[LDA] ordered Si0.5Ge0.5C [No. 115]: formation energy referenced to the F-43m phases of SiC and GeC = 6.133 meV per atom
[r²SCAN+SOC] TaTiZnGa [No. 119]: atomic volume = 16 Å³/atom
[PBEsol+U] Cu3N [Pm-3m], +0.75% biaxial strain in the (001) plane: atomic volume = 13 Å³/atom [experiment: unstrained Cu3N (Pm-3m): volume 13.87 Å³/atom (diffraction)]
[HSEsol] Cd3GeN [Pm-3m]: calculated energy band gap = 0.0 eV
[HSE06] Sr2MgAs2 [No. 36]: calculated energy band gap = 1.9 eV
[HSE06] TaMo2 [No. 129]: electronic density of states near the Fermi level (within about 0.2 eV) = 0.336 states/eV per atom
[HSE06] ordered InSb0.5As0.5 [No. 123]: atomic volume = 26 Å³/atom
[r²SCAN+rVV10] ScIn3GaN5 [No. 160]: calculated energy band gap = 0.8 eV
[rev-vdW-DF2] TiTa2W3 [No. 164]: electronic density of states near the Fermi level (within about 0.2 eV) = 1.055 states/eV per atom
[r²SCAN] Cu2GeS3 (copper germanium sulfide) [No. 44] (remark: without LO-TO splitting): highest Γ-point phonon frequency = 397 cm^-1
[DD-RSH-CAM] ordered Rb2S0.5Se0.5 [No. 123], at the lattice parameters of K4SSe: calculated E_g^dir = 4.256 eV
[LDA] ordered Hf0.5Zr0.5Pd2 [No. 65]: calculated energy band gap = 0.0 eV
[HSE06] CoAu2CuSn2 [No. 71], +1.5% uniaxial strain parallel to [100] (remark: not the ground state; doubtful): atomic volume = 18 Å³/atom
[mTASK] CdS [P63mc]: calculated energy band gap = 2.9 eV [experiment: CdS (phase not stated): band gap 2.4 eV (direct, bulk)]
[PBEsol] CaB2Se4 [No. 66], at the lattice parameters of CaB2S4 (remark: doubtful): ε(0) = 10
[PET-MAD-S 1.6 (machine-learned potential)] SrAgPt2Sn [No. 119] (remark: without LO-TO splitting): highest Γ-point phonon frequency = 158 cm^-1
[r²SCAN] Pb2CoZnO2Se2 [No. 156] (remark: not the ground state): calculated energy band gap = 0.8 eV
[HSE06] Rb2PtSe2 [No. 71]: calculated energy band gap = 2.0 eV
[TM] In2PTe [No. 123]: electronic density of states near the Fermi level (within about 0.4 eV) = 0.260 states/eV per atom
[MACE-MPA-0+D3(BJ) (machine-learned potential)] Tl2BaCd2O4 [No. 12]: heat of formation = -1.3 eV per atom
[r²SCAN] CaYZn [No. 107]: 300 K lattice-scattering resistivity in the basal plane = 59.02 μΩ-cm, e-ph resistivity at room temperature (I ∥ c) = 51.52 μΩ-cm, EPC constant λ = 0.375, electron mean free path at room temperature = 3.780 nm
[r²SCAN] Cd2HgZnSe4 [Pmm2]: harmonic mean of the directional hole effective masses = 0.188 mₑ
[BEEF-vdW] Mg3Ru2Ag [No. 123]: heat of formation = 0.0 eV per atom
[r²SCAN] NbIrSi [F-43m] (remark: doubtful): harmonic mean of the directional hole effective masses = 0.675 mₑ